HfTa<sub>3</sub>C<sub>2</sub>As<sub>2</sub> (11-20) surface [P3m1], 8.3 Å thick by rev-vdW-DF2 -> density of states within about 0.2 eV of the Fermi energy 0.477 states/eV per atom
Al<sub>5</sub>GaTe<sub>6</sub> [Cm] by HSE06+D3(BJ) (remark: doubtful) -> CBM effective mass 0.26 mₑ
Sc3RuPt2 [P4/mmm], neutral Pt vacancy, 24-atom cell, from the pure elements by HSE06 (remark: doubtful: it includes the strain energy of another functional's geometry) -> ΔE<sub>f</sub> 3.09 eV
Nb<sub>8</sub>InHgAl<sub>2</sub>C<sub>4</sub> [Imm2] by PET-OMat-S (machine-learned potential) -> bulk elastic modulus 155 GPa
BaSrPtZn (11-20) surface [R3m], 8.9 Å thick by LDA -> computed band gap 0.00 eV
Ca<sub>2</sub>AgIn, slab model of the (100) surface, thickness ≈ 10 Å, indexed as {110} in the underlying cubic cell by HSE06 (remark: doubtful) -> density of states within about 0.2 eV of the Fermi energy 0.582 states/eV per atom
Na<sub>2</sub>In<sub>2</sub>GeSe<sub>6</sub> [Cc], Al-for-Ge substitution, 1-in-4 replacement by r2SCAN -> net spin magnetic moment per cell 1.003 μB, highest spin magnetic moment among all atomic sites 0.226 μB
Bi<sub>4</sub>As<sub>4</sub>Se<sub>8</sub>TeS<sub>3</sub> [Pm] by r2SCAN+D3(BJ) (remark: doubtful: it includes the strain energy of another functional's geometry) -> ΔH<sub>mix</sub> relative to BiAsSe<sub>2</sub>Te (R-3m) and BiAsSe<sub>2</sub>S (R-3m) 6.348 meV atom⁻¹
Ti<sub>2</sub>In<sub>3</sub> [P4/m] by mBEEF (remark: doubtful: it includes the strain energy of another functional's geometry) -> formation enthalpy -0.22 eV/atom
ErOs<sub>2</sub>Si<sub>2</sub> (100) surface [I4/mmm], 6.2 Å thick by PBEsol -> workfunction 4.41 eV
LaHfNbN<sub>3</sub> (100) surface [P2<sub>1</sub>/m], 5.6 Å thick by PBEsol -> surface energy σ 2.06 J m⁻²
Mn<sub>3</sub>P (001) surface [Cmcm], 5.2 Å thick by PBEsol (remark: not the ground state; doubtful) -> magnetization M 1.21 μB/atom
ceria (CeO2) [Fm-3m], neutral O interstitial, 48-atom cell by PBEsol -> computed largest energy gap near the Fermi level 1.783 eV, computed energy of the lowest unoccupied state relative to the highest occupied state 1.783 eV [experiment: undoped CeO2 (fluorite, Fm-3m): band gap 3.2 eV (single crystal, UV-visible absorption)]
Rb<sub>2</sub>PoCl<sub>6</sub> (101) surface [I4/m], 17.9 Å thick by HSE06 -> IP 7.36 eV
Cu<sub>2</sub>ZnGeTe<sub>4</sub> [I-42m], Sc-for-Ge substitution, 1-in-4 replacement by r2SCAN -> lattice parameter along the a axis 6.036 Å, unit-cell parameter c 12.09 Å, mean distance between the dopant and its 4 nearest neighbours 2.771 Å, atomic volume change ΔΩ/Ω<sub>0</sub> 1.176 %
La<sub>6</sub>In<sub>2</sub>Al (10-10) surface [P-62m], 21.9 Å thick by r2SCAN+SOC -> density of states within about 0.2 eV of the Fermi energy 1.361 states/eV per atom